Calculated properties

Cd1 Hg4 Te7 Zn2 (Imm2) / r²SCAN / lattice constant a 4.539 Å / lattice constant b 4.539 Å / lattice constant c 45.34 Å
Be1 C16 Mg7 (Immm), far pair / HSE / lattice constant a 9.787 Å / lattice constant b 10.85 Å / lattice constant c 11.16 Å / shortest distance between the two Be atoms 5.427 Å
Ca1 Mg3 Zn8 (Cm), Al-for-Mg substitution (AlMg) (next to 3 Ca, 1 Mg and 12 Zn), 1 in 9 / r²SCAN / lattice constant a 9.008 Å / lattice constant b 5.197 Å / lattice constant c 9.157 Å / mean distance from the doped site to its 16 nearest neighbours 3.131 Å / change in volume per atom -0.419 %
fluorite NpO2, La-for-Np substitution (LaNp), 1 in 8 / GGA-PBEsol / lattice constant a 5.353 Å / mean distance from the doped site to its 8 nearest neighbours 2.427 Å / change in volume per atom 1.476 %
Al1 Ga7 N6 P2 (Cm), S-for-P substitution (SP) (next to 1 Al and 3 Ga), 1 in 4 / r²SCAN / lattice constant a 12.49 Å / lattice constant b 3.331 Å / lattice constant c 11.59 Å / mean distance from the doped site to its 4 nearest neighbours 2.327 Å / change in volume per atom 0.769 %
C1 N2 Nb2 W1 (P-6m2), P-for-N substitution (PN), 1 in 8 / r²SCAN / lattice constant a 2.982 Å / lattice constant c 8.767 Å / mean distance from the doped site to its 6 nearest neighbours 2.351 Å / change in volume per atom 3.925 %
Bi3 S1 Te2 (P-3m1), W-for-Bi substitution (WBi) (next to 3 S), 4.17% W / r2SCAN+rVV10 / lattice constant a 4.311 Å / lattice constant c 23.58 Å / mean distance from the doped site to its 3 nearest neighbours 2.334 Å / change in volume per atom -1.729 %
PdCuGaO4 (Imma) / r²SCAN / lattice constant a 5.897 Å / lattice constant b 6.055 Å / lattice constant c 8.454 Å
GeS2 (Fdd2) / r²SCAN (remark: doubtful: the cells may differ in a second way, such as a distortion that only some of them made, so their differences needn't come from the stated change) / lattice constant a 11.19 Å / lattice constant c 7.922 Å; vs measured: a = 11.66, b = 22.34, c = 6.86 Å (diffraction, on the paper's own axes)
ordered WS0.25Te1.75 (P1), Mo-for-W substitution (MoW) (site 1 of 4), 1 in 8 / r2SCAN+rVV10 / lattice constant a 3.489 Å / lattice constant b 6.039 Å / lattice constant c 14.56 Å / mean distance from the doped site to its 6 nearest neighbours 2.671 Å / change in volume per atom 0.018 %
In3 Ir2 Mg3 Pt1 (P-62m) / r²SCAN / lattice constant a 7.600 Å / lattice constant c 3.182 Å / density 10.40 g/cm³ / mean distance to the nearest neighbour 2.742 Å / shortest distance between two atoms 2.648 Å
Ni3Ti-type TiPd3, As-for-Ti substitution (AsTi) (site 2 of 2), 1 in 12 / r²SCAN / lattice constant a 5.516 Å / lattice constant c 8.983 Å / mean distance from the doped site to its 12 nearest neighbours 2.788 Å / change in volume per atom 0.253 %
As2 Ba3 O8 (R-3m), S-for-O substitution (SO) (2-fold site), 1 in 16 / r²SCAN / lattice constant a 5.798 Å / lattice constant c 21.89 Å / mean distance from the doped site to its nearest neighbour 2.105 Å / change in volume per atom 3.166 %
As3 Sr5 (P63/mcm) / r²SCAN / lattice constant a 9.016 Å / lattice constant c 7.288 Å
ZnTe (R-3m) / r2SCAN+D3(BJ) / lattice constant a 4.275 Å / lattice constant c 21.12 Å
Ga3Al2NP4 (Cm), Sb substituting for P (site 1 of 4), 1 in 12 / r²SCAN / lattice constant a 12.43 Å / lattice constant b 3.771 Å / lattice constant c 9.208 Å / mean distance from the doped site to its 4 nearest neighbours 2.562 Å / change in volume per atom 2.564 %
Zn3S2Te (P3m1), Sb substituting for Te, 1 in 4 / r²SCAN / lattice constant a 3.952 Å / lattice constant c 9.885 Å / mean distance from the doped site to its 4 nearest neighbours 2.549 Å / change in volume per atom -0.633 %
Al1 Hf3 N1 (Cmcm), Se-for-N substitution (SeN), 1 in 6 / r²SCAN / lattice constant a 3.382 Å / lattice constant b 11.40 Å / lattice constant c 8.963 Å / mean distance from the doped site to its 6 nearest neighbours 2.503 Å / change in volume per atom 3.950 %
chalcopyrite-type ZnSnSb2 / r²SCAN / lattice constant a 6.308 Å / lattice constant c 12.68 Å; vs measured: a = 6.273, c = 12.546 Å (chalcopyrite, 298 K)
Mo3 Te8 Ti1 (Cm) / r2SCAN+rVV10 / lattice constant a 7.186 Å / lattice constant b 27.93 Å / lattice constant c 3.578 Å
Mo8 Pt3 W1 (P2/m) / r²SCAN / lattice constant a 5.592 Å / lattice constant b 3.938 Å / lattice constant c 8.838 Å
Pd1 Rh1 Se3 (R-3) / r²SCAN / lattice constant a 6.391 Å / lattice constant c 16.78 Å / density 7.492 g/cm³ / mean distance to the nearest neighbour 2.491 Å / shortest distance between two atoms 2.478 Å
B6 Y1 (Pm-3m), In-for-Y substitution (InY), 1 in 8 / r²SCAN / lattice constant a 4.107 Å / mean distance from the doped site to its 24 nearest neighbours 3.033 Å / change in volume per atom 1.310 %
Ca1 H4 O4 P2 (C2/c) / r2SCAN+D3(BJ) / lattice constant a 14.84 Å / lattice constant b 5.671 Å / lattice constant c 6.517 Å